r²SCAN+rVV10 gives PdAu2O4 (Immm) an enthalpy of formation of -0.30 eV atom⁻¹. r²SCAN+rVV10 predicts that Cs2MgGeF6 (Fm-3m) has a ρ_calc of 4.93 g/cm^3, an E_hull (compound itself excluded from the hull) of 138 meV/atom and a cohesive energy of the solid of 4.29 eV atom⁻¹. r²SCAN+D4 predicts that (H2O2)(Cl2)2 (C2) has a mean atomic volume of 17.5 Å3/atom. DFT (r2SCAN) predicts that Pb2LuTaO6 (lead lutetium tantalate) (C2/c) has a ρ_calc of 10.16 g/cm^3, an E_hull (compound itself excluded from the hull) of 21 meV/atom and a cohesive energy of the solid of 6.09 eV atom⁻¹. r²SCAN+U+rVV10 gives NiMnCl6 (R-3) a ρ_calc of 3.37 g/cm^3 and an E_hull (compound itself excluded from the hull) of 108 meV/atom. DFT (r2SCAN) gives KPtIO6 (P312) a ρ_calc of 5.42 g/cm^3, an E_hull (compound itself excluded from the hull) of -16 meV/atom and a cohesive energy of the solid of 3.54 eV atom⁻¹. DFT (r2SCAN) predicts that CaEu(CO3)2 (Pmn2_1) has a calculated E_gap of 0.40 eV. DFT (r2SCAN) gives CsCrS2 (R-3m) (remark: the magnetic order is undecided) a net magnetic moment μ of 0.75 μ_B/atom. As measured, CsMgI3 (CsNiCl3 type, P63/mmc) has a band gap of 4.8 eV (approximate value). hybrid DFT (HSE06) predicts that CsMgI3 (cesium magnesium iodide) (Pm-3m) has a calculated E_gap of 2.16 eV. HSEsol gives TlTaSe3 (Cmc21) a calculated E_gap of 0.00 eV. DFT (PBE) gives Sr2ScUO6 (I4/m) a calculated E_gap of 0.85 eV. DFT (PBEsol) gives LuAuAl (P-62m) a net magnetic moment μ of 0.00 μ_B/atom. Experiment gives MnO(OH) (Pnma) a volume of 8.72 Å³/atom (diffraction). r²SCAN+U gives MnO(OH) (manganese(III) oxyhydroxide) (P2_1) a mean atomic volume of 8.4 Å3/atom. DFT (r2SCAN) predicts that GdYbTh2Si8 (P6/mmm) has a net magnetic moment μ of 0.56 μ_B/atom. DFT (PBE) gives Fe6Co7 (R-3m) a max. atomic moment of 2.86 μB, a magnetization of 2.12 T, a magnitude of the spin polarization at the Fermi level of 74 % and an energy change from FM to the most stable non-FM ordering of 78 meV per magnetic atom. DFT (r2SCAN) gives Li10Ti2Ag7 (I4/mmm) a net magnetic moment μ of 0.00 μ_B/atom. r²SCAN+D4 predicts that WMo2Se6 (P-62m) has a net magnetic moment μ of 0.00 μ_B/atom. Measurements on Mn2CrO4 (spinel) find a saturation moment per atom of 0.154 μB. r²SCAN+U predicts that Mn2CrO4 (Imma) has a max. atomic moment of 3.97 μB, a magnetization of 0.00 T and an energy change from FM to the most stable non-FM ordering of -23 meV per magnetic atom. r²SCAN+U gives NaMnBr4 (Fdd2) a net magnetic moment μ of 0.67 μ_B/atom. DFT (r2SCAN) gives LiMgAlAs2 (P-4m2) a mean atomic volume of 20.8 Å3/atom. hybrid DFT (HSE06) predicts that ErCl3 (erbium(III) chloride) (R-3c) (remark: 4f levels left out) has a calculated direct band gap of 6.36 eV. a learned potential, which relaxed it where DFT didn't gives Y2Pt5In4 (R3m) a MLIP-relaxed volume of 20.23 Å3/atom, a formation energy of the structure optimised solely with a machine-learnt potential of -0.854 eV atom⁻¹ and an energy above the convex hull after relaxation with a machine-learned potential alone of 28 meV/atom. r²SCAN+rVV10 predicts that Li7Ag5S6 (C2) has an enthalpy of formation of -0.89 eV atom⁻¹. DFT (r2SCAN) predicts that W3Ni3Si2P (P-62m) has an enthalpy of formation of -0.36 eV atom⁻¹.